Computed values

Q: What does DFT (r2SCAN) give for ZrS3 in P21/m (+4.5% shear strain between [001] and [010])?
A: The calculated energy band gap is 1.44 eV.
In the lab, unstrained ZrS3 (P21/m) shows a band gap of 1.91 eV.